Calculated properties

Task: estimate the DFT (LDA) result for trigonal Pb$_2$SiGe$_2$C (P3m1).
Answer: volume 22.1 Å³ per atom

Q: What does BLYP give for orthorhombic Al$_3$AgPtRu (Amm2)?
A: The density of states within about 0.2 eV of the Fermi level is 0.503 states/eV per atom.

Task: estimate the DFT (LDA) result for TiNbSiC (P-6m2).
Answer: volume 13.0 Å³ per atom

Task: estimate the HSEsol result for MgCdTe2 (Pmc21).
Answer: volume 33.5 Å³ per atom

Q: What does r2SCAN+rVV10 give for cubic AuCu$_4$Hf (F$\bar{4}$3m)?
A: The energy of formation is -0.29 eV per atom.

Q: What does DFT (r2SCAN) give for tetragonal HgAu$_2$GeTe$_4$ (I$\bar{4}$2m)?
A: The lowest optical phonon at the zone centre (negative if imaginary) is 10.05 cm⁻¹.

Q: What does LAK give for trigonal Sn$_2$Ca (P$\bar{3}$m1) (uniaxial [11$\bar{2}$0] strain of +1.5%)?
A: The volume is 32.1 Å³ per atom.

Task: estimate the WC result for Cu3Au-type InNi$_3$.
Answer: density of states within about 0.2 eV of the Fermi level 1.060 states/eV per atom, mean Fermi velocity 2.258 10⁵ m/s, spin polarisation near the Fermi level -45.11 % and largest spin moment on one atom 0.239 μB

Task: estimate the DFT (r2SCAN) result for the radium calcium selenide RaCaSe2 (R-3m) (keeping the RaPbSe2 lattice).
Answer: calculated band gap 2.45 eV

Q: What does DFT (r2SCAN) give for tetragonal Ga$_6$PdCa (P4/mmm) (remark: doubtful)?
A: The lowest optical phonon at the zone centre (negative if imaginary) is 48.66 cm⁻¹.

Task: estimate the DFT-PBEsol result for tetragonal ordered Cd$_{0.5}$Hg$_{0.5}$Te (P$\bar{4}$m2).
Answer: mean lattice thermal conductivity at 300 K 1.900 W/(m K), lattice thermal conductivity across the c axis at 300 K 1.988 W/(m K) and mean lattice thermal conductivity at 300 K with a single isotope of each element 1.909 W/(m K)

Q: What does MACE-MPA-0 (machine-learned potential) give for spinel V$_2$MgO$_4$ (under biaxial strain of +2% in the (001) plane) (remark: not the ground state)?
A: The energy relative to the unstrained cell is 5.431 meV/atom and the mean in-plane stress, positive in tension is 3.791 GPa.

Q: What does DFT (r2SCAN) give for orthorhombic Sn$_4$SSe$_2$Te (Cmmm)?
A: The volume is 27.6 Å³ per atom.

Task: estimate the hybrid DFT (HSE06) result for orthorhombic Ga$_2$NiCa (Cmcm) (lattice parameters set to CaZnGa$_2$ values).
Answer: density of states within about 0.2 eV of the Fermi level 0.381 states/eV per atom

Task: estimate the DFT (LDA) result for orthorhombic TiMgN$_2$ (Pmmn).
Answer: volume 11.6 Å³ per atom

Task: estimate the hybrid DFT (HSE06) result for tetragonal CuNi$_3$Co$_2$ (P4/mmm).
Answer: volume 11.3 Å³ per atom

Q: What does DFT (r2SCAN) give for PdCdF6 (R-3)?
A: The density is 5.114 g/cm³, the mean distance to the nearest neighbour is 1.955 Å, the lattice constant a is 5.087 Å, the lattice constant c is 14.46 Å and the mean distance from the Cd site to its 6 nearest neighbours is 2.228 Å.
Experimentally, it has a density of 5.07 g/cm³ (LiSbF6 type, direct density measurement) and a = 5.08, c = 14.39 Å (LiSbF6 type).

Task: estimate the LAK result for zinc-blende CdS.
Answer: calculated band gap 1.75 eV
Measurements on it find a band gap of 2.42 eV (sphalerite, 298 K).

Task: estimate the DFT-PBEsol result for FeB-type MnB.
Answer: volume 8.1 Å³ per atom
Experiment gives it a volume of 8.58 Å³/atom (diffraction).

Task: estimate the MS1 result for CaCuF6 (R-3).
Answer: net moment 0.12 μB per atom

Task: estimate the PET-MAD-S 1.6 (machine-learned potential) result for orthorhombic WVHfSi$_6$ (Fmm2).
Answer: shear modulus (Hill average) 124.1 GPa, Young's modulus (Hill average) 295.0 GPa, Poisson's ratio (Hill average) 0.188, longitudinal speed of sound in a polycrystal 6.462 km/s, transverse speed of sound in a polycrystal 4.004 km/s and elastic Debye temperature 547.1 K

Task: estimate the PET-OMAD-S (machine-learned potential) result for rhombohedral Ga$_2$AuLa (R$\bar{3}$m) (remark: without LO-TO splitting).
Answer: top optical phonon 177 cm⁻¹

Task: estimate the DFT (r2SCAN) result for CrS2 (P-3m1).
Answer: net moment 0.71 μB per atom

Task: estimate the DD-PBE0 result for trigonal Zn$_2$HgTe$_3$ (P3m1) (applied [1$\bar{1}$00]–[11$\bar{2}$0] shear of +1.2%).
Answer: calculated smallest direct gap 0.739 eV